compound & symmetry & case & functional & remark & result & expt. \\
\hline
PbSrHf₂O₆ & I4̄2m & - & MACE-MPA-0 (machine-learned potential) & - & V/N 14.1 Å^3/atom & - \\
Hf₈O₁₃ & R3̄ & - & PBE & - & V/N 14.1 Å^3/atom & - \\
RbNa₂FeF₅ & P4/mbm & - & r²SCAN & - & largest single-site spin moment (m_max) 3.680 μ_B & - \\
ordered In₀.₆Al₀.₄N & R3m & - & HSE03 & - & calculated energy band gap 1.21 eV & In0.6Al0.4N (alloy, P63mc): optical gap 2.3 eV (film, 298 K, apparent gap, high residual carrier concentration, optical transmittance) \\
In₃Ga₃S₂Se₄ & Cm & -2% uniaxial strain along [100] & r2SCAN+D3(BJ) & - & electron effective mass 0.16 m_e & - \\
ordered ZnS₀.₅Se₀.₅ & P3m1 & P3m1 order with 38% unlike pairs & PBE & - & density ρ 4.590 g/cm^3; mean nearest-neighbour distance 2.394 Å; length of lattice vector a 3.950 Å; c 25.89 Å & - \\
Ca₂PbSn₅ & Pmmm & +1.5% shear strain between [100] and [001] & PBE & - & DOS near EF (about ±0.2 eV) 0.352 states/eV per atom & - \\
NbSSe & P6̄m2 & +1.5% uniaxial strain along [0001] & PBEsol & doubtful & DOS near EF (about ±0.4 eV) 0.694 states/eV per atom & - \\
ordered In₀.₅Al₀.₅P & R3m & -1.2% uniaxial strain along [11-20] & HSE03 & - & calculated lowest direct band-gap energy E_dir 2.035 eV & In0.5Al0.5P (alloy, F-43m): smallest direct gap 2.61 eV (film, 6e+17 carriers per cm³, p-type cladding layer in laser structure, photoreflectance) \\
ordered Ca₃Sn₀.₅Ge₀.₅O & P4/mmm & - & r²SCAN & doubtful: it includes the strain energy of another functional's geometry & ΔEf -1.77 eV atom⁻¹ & - \\
PdPtGeSi & Pm & - & PBE & - & density ρ 10.44 g/cm^3; mean nearest-neighbour distance 2.464 Å; length of lattice vector a 5.714 Å; cell length b 3.633 Å; c 6.164 Å; β (conventional cell) 90.49 degrees & - \\
ordered CsPbBr₁.₅I₁.₅ & Cmmm & +1.5% biaxial strain in the (010) plane, other dimensions held & PBE0@PBE & - & calculated lowest direct band-gap energy E_dir 2.654 eV & CsPbBr1.5I1.5 (alloy, Pnma): band gap 2.17 eV (film, 295 K, optical absorption) \\
YScInN₃ & C2/m & +1.5% shear strain between [010] and [001] & PBEsol & - & elastic strain energy 1.130 meV/atom; σ_shear 1.899 GPa & - \\
Al₃PAs₂ & P3m1 & - & PBEsol & without LO-TO splitting & highest phonon wavenumber at q = 0 (without LO–TO splitting) 426 cm⁻¹ & - \\
TiBiFe₂O₆ & C2/m & - & PBEsol & not the ground state & ⟨dNN⟩ (Ti site, 6-fold coordination) 2.234 Å & - \\
cubic diamond (C) & - & - & PBE+D3(BJ) & - & B0 441 GPa & bulk modulus 444.8 GPa (diamond, single crystal, natural isotopic composition, 1.1% 13C, Brillouin scattering) \\